Computed values

In the lab, MnWO4 (P2/c) shows a bulk modulus of 131 GPa (single crystal, high-pressure single-crystal diffraction of Macavei and Schulz). r²SCAN predicts that MnWO4 in P2/c has a compression modulus of 139 GPa.
HSE06, on the structure from r²SCAN gives InAlO3 in Pnma, No. 62 an ion-clamped dielectric constant from the HSE06 hybrid functional of 3.85.
r²SCAN gives Y2Si3 in Imm2, No. 44 a magnetic moment of 0.00 μB/atom.
r²SCAN gives Cu4Au5 in I4/mmm, No. 139 a magnetic moment of 0.00 μB/atom.
r²SCAN+rVV10 gives Ba3Ge2As4 in P21/c, No. 14 (remark: without LO-TO splitting) a highest-frequency Γ mode without LO–TO splitting of 261 1/cm.
r²SCAN gives SrGa2As2 in P2/m, No. 10 a maximum over directions of the r2SCAN lattice thermal conductivity (LTC) at room temperature of 5.78 W/m-K.
r²SCAN gives Y5Al2Te2 in Cmce, No. 64 a compression modulus of 63 GPa.
r²SCAN+rVV10 with the gap of HSE06, with independent particles gives In2Te5(I) a largest principal refractive index in the long-wavelength limit of 3.78 and an effective single-oscillator energy of 2.9 eV.
r²SCAN+U gives the CoNbO4 (110) surface in C2/m, No. 12 (no spin) a surface energy γ of 1.12 J m⁻².
HSE predicts that SrFeTeO6 in C2, No. 5 (temperature: 300) (remark: without scattering by spins) has a highest principal lattice thermal conductivity at room temperature from the Peierls–Boltzmann equation with the HSE06 hybrid functional of 7.46 W/m-K, an average lattice thermal conductivity without isotope scattering at room temperature from the Boltzmann transport equation using HSE06 of 6.29 W/m-K, a 300 K lattice thermal conductivity (LTC) along a from the Peierls–Boltzmann equation using HSE06 of 7.36 W/m-K, a lattice thermal conductivity along the b axis at room temperature from the Boltzmann transport equation with HSE06 of 7.46 W/m-K and a κL,c (300 K, BTE, HSE06) of 3.90 W/m-K.
r²SCAN+U gives MnPtSeO6 in P-31c, No. 163 a compression modulus of 144 GPa.
derived from Berry phases for the Born charges (r²SCAN) gives Mn2InCr3Se8 in R-3m, No. 166 an average Born effective charge of In of 3.41 e.